* AsInSe<sub>3</sub> (space group Cmc2<sub>1</sub>), (010) facet: HSE06, as a correction to r2SCAN+rVV10 IP (HSE06) 5.64 eV, electron affinity χ of the lowest-energy surface calculated with HSE06 4.50 eV
* WMoO6 (space group P21/m), (001) surface: HSE06, as a correction to r2SCAN+U+rVV10 IP (HSE06) 9.61 eV, electron affinity χ of the lowest-energy surface calculated with HSE06 6.88 eV
* Cd4MnTeSe4 (space group I-4), (210) surface: HSE06, as a correction to r2SCAN+rVV10 IP (HSE06) 5.93 eV, electron affinity (EA) from the HSE06 hybrid functional 4.45 eV
* CaPb2MgTe2O12 (space group P-3), (0001) surface, against: water: HSE06, with the vacuum from r2SCAN+rVV10 IP (HSE06) 10.16 eV, electron affinity (EA) from the HSE06 hybrid functional 7.03 eV
* Cs2LiAlAs2 (space group Ibam), (010) surface: HSE06, as a correction to r2SCAN+rVV10 IP (HSE06) 1.67 eV, electron affinity χ of the lowest-energy surface calculated with HSE06 -0.42 eV
* 2H epsilon-GaSe, (0001) facet: HSE06, as a correction to r2SCAN+rVV10 IP (HSE06) 5.50 eV, electron affinity (EA) from the HSE06 hybrid functional 3.86 eV [observed: GaSe (P-6m2): ionisation energy = 5.4 eV (ultraviolet photoemission in ultrahigh vacuum); GaSe (phase not stated): electron affinity = 3.35 eV]
* ilmenite-type AsLiO<sub>3</sub>, (0001) facet, against: InP: HSE06, as a correction to r2SCAN+rVV10 IP (HSE06) 7.56 eV, electron affinity (EA) from the HSE06 hybrid functional 1.70 eV
* O<sub>4</sub>ScV (space group Cmcm), (010) facet: HSE06, as a correction to r2SCAN+rVV10 (remark: about 0.7 eV less on a face of like energy) IP (HSE06) 9.66 eV, electron affinity χ of the lowest-energy surface calculated with HSE06 5.03 eV
* BeC<sub>2</sub>MgSi (space group P3m1), (11-20) facet, against: water: HSE06, as a correction to r2SCAN+rVV10 (remark: a learned potential puts a cut that couldn't be used 0.66 J/m² lower) IP (HSE06) 4.71 eV, electron affinity (EA) from the HSE06 hybrid functional 2.51 eV
* Ba₂CuMgO₂SeF(001) (space group #129): HSE06, as a correction to r2SCAN+rVV10 IP (HSE06) 2.06 eV, electron affinity χ of the lowest-energy surface calculated with HSE06 -0.66 eV
* FH<sub>5</sub>In<sub>3</sub>O<sub>8</sub>Tl (space group Pmn2<sub>1</sub>), (010) facet: HSE06, as a correction to r2SCAN+rVV10 IP (HSE06) 8.91 eV, electron affinity χ of the lowest-energy surface calculated with HSE06 6.59 eV
* Ni<sub>2</sub>O<sub>14</sub>Re<sub>2</sub>TeTi (space group P3), (0001) facet: HSE06, as a correction to r2SCAN+U+rVV10 (remark: from the mean of two unlike faces) IP (HSE06) 9.90 eV, electron affinity χ of the lowest-energy surface calculated with HSE06 6.13 eV
* Ba<sub>3</sub>OSi (space group Pnma), (010) facet: HSE06, as a correction to r2SCAN+rVV10 (remark: from the mean of two faces 0.4 eV apart) IP (HSE06) 1.95 eV, electron affinity (EA) from the HSE06 hybrid functional 1.35 eV
* O<sub>5</sub>Sm<sub>2</sub>Ti (space group Pnma), (210) facet, against: GaAs: HSE06, as a correction to r2SCAN (remark: 4f levels left out) IP (HSE06) 7.16 eV, electron affinity (EA) from the HSE06 hybrid functional 1.90 eV
* AlAsGe<sub>2</sub>O<sub>16</sub>Ti<sub>4</sub> (space group Pmma), (001) facet, against: TiO2: HSE06, as a correction to r2SCAN+rVV10 IP (HSE06) 8.75 eV, electron affinity (EA) from the HSE06 hybrid functional 5.96 eV
* Cu2MgSiTeSe3 (space group Cm), (001) surface: HSE06, as a correction to r2SCAN+rVV10 IP (HSE06) 5.24 eV, electron affinity (EA) from the HSE06 hybrid functional 3.42 eV
* delafossite-type CuNdO<sub>2</sub>, (01-12) facet, against: GaAs: HSE06, as a correction to r2SCAN+rVV10 (remark: 4f levels left out) IP (HSE06) 5.39 eV, electron affinity (EA) from the HSE06 hybrid functional 1.62 eV
* Ba2AsF (space group Pca21), (110) surface: HSE06, as a correction to r2SCAN+rVV10 IP (HSE06) 3.39 eV, electron affinity χ of the lowest-energy surface calculated with HSE06 1.56 eV
* BiCaCs<sub>4</sub>Na<sub>3</sub>Te<sub>3</sub> (space group C2/m), (001) facet: HSE06, as a correction to r2SCAN+rVV10 IP (HSE06) 2.31 eV, electron affinity χ of the lowest-energy surface calculated with HSE06 0.32 eV
* F<sub>6</sub>NbO<sub>2</sub>V (space group Cm), (010) facet: HSE06, as a correction to r2SCAN+rVV10 IP (HSE06) 10.97 eV, electron affinity χ of the lowest-energy surface calculated with HSE06 6.60 eV
* F<sub>9</sub>MnSb (space group P-3), (0001) facet: HSE06, as a correction to r2SCAN+rVV10 (remark: about 0.6 eV less on a face of like energy) IP (HSE06) 11.80 eV, electron affinity χ of the lowest-energy surface calculated with HSE06 6.95 eV
* Mo<sub>2</sub>O<sub>4</sub>Zn (space group C2/c), (100) facet, against: water: HSE06, as a correction to r2SCAN+U IP (HSE06) 4.18 eV, electron affinity (EA) from the HSE06 hybrid functional 2.28 eV
* CsMgSiTe<sub>3</sub> (space group P2<sub>1</sub>/c), (011) facet: HSE06, as a correction to r2SCAN+rVV10 IP (HSE06) 4.68 eV, electron affinity χ of the lowest-energy surface calculated with HSE06 1.93 eV
* HfO<sub>5</sub>Sc<sub>2</sub> (space group Cmcm), (110) facet, against: GaAs: HSE06, as a correction to r2SCAN IP (HSE06) 7.32 eV, electron affinity (EA) from the HSE06 hybrid functional 0.72 eV
* ordered AgAlSe<sub>0.5</sub>S<sub>1.5</sub> (space group C2), (001) facet: HSE06, as a correction to r2SCAN+rVV10 (remark: from the mean of two faces 0.4 eV apart) IP (HSE06) 6.63 eV, electron affinity (EA) from the HSE06 hybrid functional 3.68 eV
* Fe<sub>2</sub>OS<sub>2</sub>Sr (space group Pmmn), (011) facet: HSE06, as a correction to r2SCAN+rVV10 IP (HSE06) 5.09 eV, electron affinity (EA) from the HSE06 hybrid functional 2.62 eV
* CuKSe<sub>3</sub>Sn (space group C2/c), (001) facet, against: TiO2: HSE06, as a correction to r2SCAN+rVV10 IP (HSE06) 4.44 eV, electron affinity (EA) from the HSE06 hybrid functional 3.54 eV
* O<sub>6</sub>ThZr<sub>2</sub> (space group C2/m), (10-1) facet, against: GaN: HSE06, as a correction to r2SCAN IP (HSE06) 7.68 eV, electron affinity (EA) from the HSE06 hybrid functional 1.50 eV
* MnS<sub>7</sub>Y<sub>4</sub> (space group Cm), (101) facet: HSE06, as a correction to r2SCAN+rVV10 IP (HSE06) 6.85 eV, electron affinity χ of the lowest-energy surface calculated with HSE06 5.06 eV
* Al<sub>4</sub>F<sub>24</sub>InK<sub>4</sub>Na<sub>4</sub>Tl<sub>3</sub> (space group P-43m), (110) facet: HSE06, as a correction to r2SCAN+rVV10 (remark: about 1.4 eV less on a face of like energy) IP (HSE06) 6.04 eV, electron affinity (EA) from the HSE06 hybrid functional 0.56 eV
* AsGeSe (space group Pnna), (001) facet: HSE06, as a correction to r2SCAN+rVV10 IP (HSE06) 5.89 eV, electron affinity (EA) from the HSE06 hybrid functional 3.91 eV
* Cl<sub>6</sub>HfLi<sub>2</sub> (space group P-31m), (0001) facet: HSE06, with the vacuum from r2SCAN+rVV10 IP (HSE06) 9.10 eV, electron affinity (EA) from the HSE06 hybrid functional 4.01 eV